compound	space group	system	functional	remark	result	measured
Nb2RuNiSn2	I-42d	-	DFT (r2SCAN)	-	volume 18.7 Å³/atom	-
Al2BiO8Sb	Cmmm	with the lattice vectors of Sc2BiSbO8	hybrid DFT (HSE06)	-	computed band gap 0.87 eV	-
MoO8SiY2	I-4	with the lattice vectors of Y2GeMoO8	hybrid DFT (HSE06)	-	computed smallest direct gap 3.913 eV	-
K2PbHfTe4	P2/m	-	SevenNet-0 (machine-learned potential)	without LO-TO splitting	highest zone-center phonon 118 cm-1	-
CoGe4Mn2NiY2	C222	-	r2SCAN+rVV10	-	formation energy -0.65 eV/atom	-
Mo2VW3	P4/mmm	-	hybrid DFT (HSE06)	-	lowest optical phonon at the zone centre (negative if imaginary) 91.26 cm⁻¹	-
Fe2HfPd9	P-3m1	-	WC	not the ground state	density of states within about 0.4 eV of the Fermi level 0.864 states/eV per atom; spin polarisation near the Fermi level -37.09 %; largest spin moment on one atom 3.397 μB	-
AlTa	P213	-	r2SCAN+SOC	-	volume 17.1 Å³/atom	-
H (hydrogen)	Pa-3	at 1 GPa	GW (G₀W₀@r2SCAN)	-	computed band gap 14.44 eV	H2 (P63/mmc) at ambient pressure: band gap 14.5 eV (vacuum-ultraviolet absorption)
As4MgWZn2	I-42m	-	DFT (PBEsol)	-	bulk modulus 63 GPa	-
S2SeY2	Immm	with the lattice vectors of Sc2S2Se	optB86b-vdW	-	computed smallest direct gap 1.780 eV	-
GdVO4 (gadolinium vanadate)	P4/nbm	[110] axis strained uniaxially by -3%	hybrid DFT (HSE06)	-	computed band gap 3.70 eV	-
Ba2CaSnTe4	P2/m	-	DFT (PBEsol)	-	computed smallest direct gap 1.598 eV	-
CoGeIrTi	I-4m2	-	DFT (r2SCAN)	-	lattice constant a 3.873 Å; lattice constant c 7.089 Å; density 11.61 g/cm³; mean distance to the nearest neighbour 2.625 Å; shortest distance from Ti to its first shell of neighbours 2.625 Å; longest distance from Ti to its first shell of neighbours 2.739 Å	-
CdHf2Mg2O8Zn	Imm2	-	PBE0	without LO-TO splitting	highest zone-center phonon 702 cm-1	-
AgSnF6	P-1	+3% biaxial strain in the (001) plane, other dimensions held	DFT (PBEsol)	-	lowest optical phonon at the zone centre (negative if imaginary) 51.50 cm⁻¹	-
Mo2Ni6Ru3W	C2/m	-	r2SCAN+SOC	-	density of states within about 0.4 eV of the Fermi level 0.840 states/eV per atom	-
Ru3Sc2Si3Ta	Amm2	-	DFT (PBEsol)	-	volume 14.9 Å³/atom	-
AsO5Ta	P4/nmm	[110] axis strained uniaxially by -2.4%	DFT (PBEsol)	-	volume 12.7 Å³/atom	-
Lu3GaC	Pm-3m	-	hybrid DFT (HSE06)	without LO-TO splitting	highest zone-center phonon 420 cm-1	-
GaMnV	I4mm	-	SCAN+rVV10	-	formation energy -0.19 eV/atom	-
AlY2Zn	P4/mmm	-	hybrid DFT (HSE06)	doubtful: it includes the strain energy of another functional's geometry	formation energy -0.46 eV/atom	-
MgCd2ZnO4	R3m	-	vdW-DF3-opt1	-	volume 13.9 Å³/atom	-
HfN4NbZr2	Pmm2	-	DFT (LDA)	-	density of states within about 0.2 eV of the Fermi level 0.349 states/eV per atom	-